Benchmark for NdCuSe2 (P21/c)

Volume
- calculated, DFT (PBE): 22.75 Å³/atom
- calculated, r2SCAN meta-GGA: 22.48 Å³/atom
- lab: 21.81 Å³/atom (diffraction)
- lab: 22.06 Å³/atom (diffraction)